## PbLi₈ (space group #139), lattice parameters set to Li₈Ge values
GGA-PBEsol results
average nearest-neighbour interatomic distance: 2.761 angstrom
average Pb-site bond length (12 nearest neighbors): 2.886 angstrom

## ordered K₀.₅Li₀.₅NbS₃ (space group #146), (101̄0) biaxial strain, ε = +1%
HSE06 results
theoretical Eg^dir: 2.111 eV

## WO₃ (space group #191)
MACE-MPA-0 (machine-learned potential) results
remark: without LO-TO splitting
ω_max(Γ): 814 cm⁻¹

## In₇NAs₆ (space group #160), (0001) biaxial strain, ε = +1.6%
GGA-PBEsol results
theoretical band-gap energy: 0.00 eV

## Mo2As3 (space group C2/m), +2% uniaxial strain along [001]
vdW-DF-cx results
density of states within about 0.2 eV of the Fermi energy: 0.413 states/eV per atom

## XeF₂ (space group #139), +0.75% uniaxial deformation along [001]
HSE06+BSE results
lowest direct exciton binding energy: 3.508 eV
first bright exciton energy EX: 2.736 eV

## Al₄Nb₂Lu (space group #139)
r²SCAN results
volume: 18.1 Å³ per atom

## double perovskite MoMgBa₂O₆
GGA-PBEsol results
theoretical band-gap energy: 2.10 eV
measured: band gap = 2.7 eV (powder, diffuse reflectance)

## AgFeBr2I2 (space group C2)
GGA-PBEsol results
net magnetization: 0.00 Bohr magnetons per atom

## ZnSnGePAs (space group P1), +2% biaxial strain in the (001) plane
PET-OMAD-S (machine-learned potential) results
total energy per atom referenced to zero strain: 5.706 meV atom⁻¹
average of the two in-plane principal stresses (tension taken as positive): 2.099 GPa

## TiTe₅ (space group #65)
r²SCAN results
formation energy: -0.24 eV atom⁻¹

## CuRu₅W₂ (space group #38)
optB88-vdW results
density of states within about 0.2 eV of the Fermi energy: 0.841 states/eV per atom

## Hf₆NO (space group #148), pressurized to 3 GPa
HSE06 results
theoretical band-gap energy: 0.00 eV

## Hf6AlGaN (space group P3m1), on the lattice of Hf6InGaN
r²SCAN results
K0: 119 GPa

## ZnCrHf₂ (space group #123), lattice parameters set to Ti₂CrZn values
r²SCAN results
elastic-constant Debye temperature TD: 312.8 K

## PdNi2 (space group P-3m1), +0.75% biaxial strain in the (0001) plane
MEAM (force field) results
volume: 12.6 Å³ per atom

## NiNa₂O₂ (space group #71), (100) biaxial strain, ε = -0.5%
r²SCAN results
maximum first-shell Na–neighbour separation r_max: 2.295 angstrom
ε⊥ (normal to the (100) plane): 0.131 %

## COSe (space group #160)
LC-ωPBE results
theoretical band-gap energy: 10.60 eV

## rhombohedral double perovskite TaBiBa₂O₆, +3.6% shear deformation between [11̄00] and [0001]
GGA-PBEsol results
remark: doubtful
hole conductivity effective mass (directional harmonic mean): 0.416 m0

## TlBaO₃ (space group #221)
GGA-PBEsol results
volume: 15.6 Å³ per atom

## HfCaN₂ (space group #141)
HSE12s results
volume: 12.8 Å³ per atom

## Sc3CoPt2 (space group P4/mmm), at 12 GPa
GGA-PBEsol results
remark: doubtful
net magnetization: 0.04 Bohr magnetons per atom

## Zn₂AuCuY₄ (space group #25)
MACE-MPA-0 (machine-learned potential) results
volume: 22.7 Å³ per atom

## HfSe₂ (space group #205)
MS2 results
remark: doubtful: it includes the strain energy of another functional's geometry
formation energy: -1.06 eV atom⁻¹